DFT-PBEsol predicts that orthorhombic Mn4Cu3Al [Immm] (at 3 GPa) has a volume of 11 Å³/atom.

BEEF-vdW predicts that triclinic CoNi2Al8 [P-1] has a volume of 15 Å³/atom.

DFT-PBEsol predicts that orthorhombic Mg3P2O8 [Cmce] (+2% biaxial strain in the (001) plane) has a volume of 10 Å³/atom. Measurements on unstrained Mg3P2O8 (P21/c) find a volume of 10.99 Å³/atom (diffraction).

DFT-PBEsol predicts that rhombohedral Sc4Ir2Tl [R-3m] has a volume of 20 Å³/atom.

PET-OMat-S (machine-learned potential) predicts that EuNiSn3 [I4mm] has a volume of 24 Å³/atom.

DFT (r2SCAN) gives monoclinic Cd6SnS3Se4 [Cm] (-1% biaxial strain in the (001) plane) a volume of 22 Å³/atom.

rev-vdW-DF2 gives trigonal AlAsSiS [P3m1] (-1% biaxial strain in the (0001) plane) a volume of 22 Å³/atom.

DFT (r2SCAN) predicts that rhombohedral RbGeCl3 [R-3] has a volume of 37 Å³/atom. In experiments on RbGeCl3 (P21/m), the volume is 30.86 Å³/atom (diffraction).

MACE-MPA-0 (machine-learned potential) predicts that orthorhombic Sr2NiAuAl4 [Amm2] (-3% biaxial strain in the (001) plane) has a volume of 21 Å³/atom.

rigid-ion Morse (force field) predicts that CuCrO2 [P63/mmc] (+0.75% biaxial strain in the (0001) plane) has a volume of 11 Å³/atom. In experiments on unstrained CuCrO2 (P63/mmc), the volume is 10.92 Å³/atom (diffraction).

DFT-PBEsol predicts that orthorhombic WV2C [Cmcm] has a volume of 11 Å³/atom.

rev-vdW-DF2 predicts that rhombohedral PbZnSSe [R3m] (at 0.5 GPa) has a volume of 27 Å³/atom.

WC predicts that hexagonal TlCuSe [P63/mmc] has a volume of 23 Å³/atom.

rev-vdW-DF2 predicts that SnW2Se8 [P-3m1] has a volume of 30 Å³/atom.

hybrid DFT (HSE06) predicts that orthorhombic K2CuC2O6 [Fdd2] (at 3 GPa) has a volume of 13 Å³/atom. Measurements on K2CuC2O6 (Fdd2) at ambient pressure find a volume of 14.11 Å³/atom (diffraction).

DFT (r2SCAN) gives monoclinic WCoRu3 [Cm] (-0.5% uniaxial strain along [001]) a volume of 13 Å³/atom.